Crystal & Space group & Case & Theory & Remark & Result & measured \\
\hline
MnV$_2$Ti & Fm$\bar{3}$m & constrained to the TiV$_2$Mo lattice & LAK & doubtful & density of states within about 0.2 eV of the Fermi energy 0.429 states/eV per atom; Fermi velocity averaged over the Fermi surface 1.782 10⁵ m/s; spin polarisation in the vicinity of the Fermi level -90.23 %; largest atomic spin magnetic moment 3.456 μ_B & - \\
Cu$_3$Ca$_3$As$_2$Sb & P$\bar{6}$2m & - & r2SCAN & - & ρ 5.420 g/cc; mean nearest-neighbour (NN) spacing 2.769 Å; a 6.934 Å; lattice constant c 4.286 Å; Cu-site bond length averaged over the 12 nearest neighbours 3.041 Å & - \\
CdSnCl6 & R-3 & on the lattice of CdRhCl6 & r2SCAN & - & mean nearest-neighbour (NN) spacing 2.449 Å; Sn-site bond length averaged over the 6 nearest neighbours 2.428 Å & - \\
Cu$_7$Fe & I4/mmm & - & HSEsol & - & mean atomic volume 11.7 Å³ per atom & - \\
AlNiCo & I4mm & - & AM05+SOC & - & density of states within about 0.2 eV of the Fermi energy 1.419 states/eV per atom; largest atomic spin magnetic moment 0.608 μ_B; largest single-atom μ$_{orb}$ (magnitude) 0.026 μ_B & - \\
Cu$_3$AsS$_3$Se & Cm & - & r2SCAN & - & density of states within about 0.4 eV of the Fermi energy 0.216 states/eV per atom & - \\
C10H10O4Te2 & P-1 & at 1 GPa & r²SCAN+D3(BJ) & - & mean atomic volume 10.5 Å³ per atom & - \\
Sr2SI2 & P-3m1 & - & rev-vdW-DF2 & - & elastic modulus C$_{13}$ 10.23 GPa; elastic modulus C$_{33}$ 26.16 GPa; elastic modulus C$_{44}$ 7.02 GPa; median photon energy hν for optical transitions 6.521 eV; Poisson's ratio ν$_H$ in the Hill approximation 0.269 & - \\
PtCo$_6$Ge$_4$ & P3m1 & - & PET-OMat-S (machine-learned potential) & - & mean atomic volume 13.3 Å³ per atom & - \\
Cd$_2$Cu$_2$Ba$_2$Te$_5$ & C2/m & - & GAM & - & electron band mass 0.13 m_0 & - \\
D022 VPt3 & I4/mmm & - & PBEsol & - & mean atomic volume 14.4 Å³ per atom & volume 14.58 Å³/atom (diffraction) \\
C$_{28}$H$_{18}$N$_2$O$_2$ & P2$_1$/c & under 6 GPa & rVV10 & without LO-TO splitting & top zone-centre optical mode 3378 1/cm & C28H18N2O2 (P21/c) at ambient pressure: highest zone-centre phonon 3376 cm⁻¹ (powder, infrared absorption in KBr) \\
CdGa$_5$Ba$_5$ & P$\bar{6}$m2 & - & r2SCAN & - & ρ 5.446 g/cc; mean nearest-neighbour (NN) spacing 3.122 Å; a 6.002 Å; lattice constant c 11.21 Å; Cd-site bond length averaged over the 5 nearest neighbours 3.596 Å & - \\
SnIn & P$\bar{6}$m2 & - & LDA & - & mean atomic volume 25.4 Å³ per atom & - \\
La4NiO8 & Cmmm & -0.5% uniaxial strain along [001] & r2SCAN & - & mean atomic volume 13.7 Å³ per atom & - \\
cupric sulfide & P2$_1$/c & constrained to the AuS lattice & WC & - & calculated energy gap 0.00 eV & - \\
RuNi & Pm$\bar{3}$m & - & PBEsol & doubtful: the cell is unstable against strain in DFT & elastic modulus C$_{11}$ 252.7 GPa; elastic modulus C$_{12}$ 301.7 GPa; elastic modulus C$_{44}$ 211.2 GPa & - \\
ZnCu$_2$GeS$_3$Te & P1 & - & HSE06 & - & calculated energy gap 1.02 eV & - \\
Ga$_3$AuZr$_2$ & R$\bar{3}$m & (11$\bar{2}$0) plane strained biaxially by -1.2% & PBEsol & - & density of states within about 0.2 eV of the Fermi energy 0.498 states/eV per atom; strain energy E$_s$ 4.459 meV per atom; mean in-plane stress σ$_∥$ (positive = tensile) -3.443 GPa & - \\
Ga$_5$Sb$_2$AsS$_3$ & Pmm2 & - & r2SCAN & - & ρ 4.472 g/cc; mean nearest-neighbour (NN) spacing 2.361 Å; a 4.027 Å; b 12.07 Å; lattice constant c 5.828 Å; S-site bond distance averaged over the first neighbor shell 2.340 Å & - \\
SnFe$_3$S$_2$ & P6$_3$/mmc & - & r²SCAN+rVV10 & - & magnetic moment 1.38 Bohr magnetons per atom & - \\
ZnLuCsF$_6$ & P312 & - & DD-r²SCANH & - & calculated minimum vertical band gap 11.30 eV & - \\
PtCo$_3$Fe & P2$_1$/m & under 4 GPa & PET-OMat-S (machine-learned potential) & - & mean atomic volume 11.9 Å³ per atom & - \\
YBO2Se & Cmc21 & -1.2% uniaxial strain along [010] & r2SCAN & - & calculated energy gap 2.75 eV & unstrained YBO2Se (Cmc21): band gap 3.45 eV (optical) \\
SiGe & Pmma & - & Tersoff (force field) & - & mean atomic volume 21.3 Å³ per atom & - \\
Pt$_9$Co$_2$Mn & P4/mmm & - & MACE-MPA-0 (machine-learned potential) & - & elastic modulus C$_{44}$ 112.4 GPa; Poisson's ratio ν$_H$ in the Hill approximation 0.334; longitudinal acoustic velocity (polycrystalline average) 4.497 km s⁻¹; polycrystalline shear wave velocity 2.246 km s⁻¹; θ$_D$ from the mean sound velocity 305.0 K & - \\
SrLi$_2$O$_2$ & P$\bar{3}$m1 & - & PBEsol & - & elastic modulus C$_{33}$ 184.4 GPa; elastic modulus C$_{44}$ 63.41 GPa; Poisson's ratio ν$_H$ in the Hill approximation 0.235; longitudinal acoustic velocity (polycrystalline average) 6.469 km s⁻¹; polycrystalline shear wave velocity 3.809 km s⁻¹; θ$_D$ from the mean sound velocity 550.9 K & - \\
Mg$_2$Cd$_3$STe$_4$ & Cm & - & r2SCAN & - & calculated minimum vertical band gap 1.635 eV & - \\
MoCrN$_2$ & Cm & - & PBEsol & - & mean atomic volume 9.2 Å³ per atom & - \\
NbZrHf$_2$S$_8$ & P3m1 & - & r²SCAN+D3(BJ) & - & a 3.573 Å; lattice constant c 23.40 Å; ρ 5.118 g/cc; mean nearest-neighbour (NN) spacing 2.526 Å; minimum first-shell distance around Zr 2.542 Å; distance from Zr to its farthest first-shell neighbor 2.543 Å & - \\
MnLaGe & P4/nmm & -2% uniaxial strain parallel to [001] & PBEsol & - & mean atomic volume 20.3 Å³ per atom & - \\
CoRu$_8$Nb$_2$Ta & Cm & (001) plane strained biaxially by -1.5% & r2SCAN & - & distance from Ru to its farthest first-shell neighbor 2.788 Å; strain along the (001) plane normal 1.036 % & - \\